{"compound": "tungsten diselenide (WSe2)", "space_group": "P-6m2, no. 187", "system": "applied [11-20]–[1-100] shear of +1.8%", "expt.": "unstrained WSe2 (2H, P63/mmc): smallest direct gap = 1.78 eV (single crystal, 117 K, A exciton series limit, n = 2 to 5, thickness above 200 nm, exciton absorption series)", "method": "DFT-HSE06", "calculated minimum direct band gap [eV]": 1.955}
{"compound": "lacunar spinel Nb4GaS8", "system": "P = 4 GPa", "expt.": "Nb4GaS8 (F-43m) at ambient pressure: volume = 19.14 Å³/atom (293 K, diffraction)", "method": "DFT-PBEsol", "average volume per atom [Å³/atom]": 18.0}
{"compound": "A15 V3Sn", "expt.": "a = 4.96 Å (X-ray diffraction)", "method": "DFT-r2SCAN", "theoretical density [g/cm³]": 7.482, "⟨d_NN⟩ [Å]": 2.543, "lattice parameter a [Å]": 4.940, "mean bond length between the V site and its 14 nearest neighbours [Å]": 2.870}
{"compound": "Pd2PtHg2O8", "space_group": "C2/m, no. 12", "method": "DFT-r2SCAN", "remark": "doubtful: two programs disagree under PBEsol", "formation energy from the elements [eV atom⁻¹]": -0.52}
{"compound": "C2N2S3", "space_group": "Pnma", "system": "at 8 GPa", "method": "evGW0@r2SCAN", "calculated VBM–CBM gap [eV]": 4.12}
{"compound": "WAu5", "space_group": "P-62m, no. 189", "method": "DFT-PBEsol", "D(E) averaged from about 0.2 eV below to about 0.2 eV above E_F [states/eV per atom]": 0.588}
{"compound": "skippenite (Bi2Se2Te)", "space_group": "R-3m, no. 166", "system": "+2.4% uniaxial strain parallel to [0001]", "method": "HSE06+D3", "mean lateral strain ε_lat [%]": -0.279}
{"compound": "Ru4IrRhSi2", "space_group": "P-4m2", "system": "on the lattice of Fe4IrRhSi2", "method": "DFT-HSE06", "D(E) averaged from about 0.2 eV below to about 0.2 eV above E_F [states/eV per atom]": 0.439, "spin polarization near the Fermi level [%]": -11.48, "largest local spin magnetic moment μ_spin [μB]": 2.023}
{"compound": "SrAg2Si2", "space_group": "I4/mmm, no. 139", "method": "optB88-vdW", "calculated VBM–CBM gap [eV]": 0.00}
{"compound": "HfCr2TiN2", "space_group": "Pm", "system": "+0.75% shear strain between [100] and [010]", "method": "MACE-MPA-0 (machine-learned potential)", "E_strain [meV per atom]": 0.225, "shear stress [GPa]": 0.756}
{"compound": "TiIr2Ge", "space_group": "Fm-3m, no. 225", "method": "optB88-vdW+SOC", "D(E) averaged from about 0.2 eV below to about 0.2 eV above E_F [states/eV per atom]": 1.336}
{"compound": "Mg3CdO4", "space_group": "R-3m, no. 166", "method": "DFT-HSE06", "remark": "doubtful: it includes the strain energy of another functional's geometry", "formation energy from the elements [eV atom⁻¹]": -2.35}
{"compound": "V2AgO6", "space_group": "P-1, no. 2", "method": "B1WC", "magnetic moment [μB/atom]": 0.11}
{"compound": "Sr4PbSnS6", "space_group": "C2/m", "method": "DFT-PBEsol", "remark": "doubtful: two programs disagree under PBEsol", "reflectance at 589 nm [%]": 34.30, "index of refraction at 589 nm": 2.829, "optical constant k at λ = 589 nm": 1.601}
{"compound": "C12H8AuN5O3", "space_group": "C2, no. 5", "method": "HSE06+D3", "mean bond length between the Au site and its 2 nearest neighbours [Å]": 2.023}
{"compound": "TaCoIr", "space_group": "P6_3/mmc, no. 194", "method": "HISS", "D(E) averaged from about 0.2 eV below to about 0.2 eV above E_F [states/eV per atom]": 0.422}
{"compound": "TaWC2", "space_group": "Imm2, no. 44", "method": "HISS", "calculated VBM–CBM gap [eV]": 0.00}
{"compound": "LaPd4Al", "space_group": "Cmmm, no. 65", "method": "DFT-r2SCAN", "elastic Debye temperature θ_D [K]": 284.5}
{"compound": "TaNb2Co2Al7", "space_group": "Cm, no. 8", "system": "-0.75% uniaxial strain parallel to [010]", "method": "DFT-PBEsol", "average volume per atom [Å³/atom]": 14.7}
{"compound": "AgSc4AlSe8", "space_group": "P-42m, no. 111", "system": "+2.4% uniaxial strain parallel to [100]", "method": "DFT-HSE06", "calculated minimum direct band gap [eV]": 2.596, "E_strain [meV per atom]": 0.881, "uniaxial stress (tension positive) [GPa]": 0.435}
{"compound": "CrTeBr", "space_group": "C2/m", "method": "TPSSh", "largest local spin magnetic moment μ_spin [μB]": 3.277}
{"compound": "Y4GaInN6", "space_group": "C2/m", "method": "DFT-HSE06", "mean bond length between the In site and its 6 nearest neighbours [Å]": 2.396}
{"compound": "CoNi2Si3", "space_group": "P4/mmm, no. 123", "method": "SevenNet-0 (machine-learned potential)", "remark": "doubtful: it relaxed to a cell whose proportions differ from the given one's by over 8%", "bulk elastic modulus [GPa]": 207}
{"compound": "B2SbAs", "space_group": "Cm", "system": "+1% uniaxial strain along [100]", "method": "r2SCAN-L", "average volume per atom [Å³/atom]": 16.0}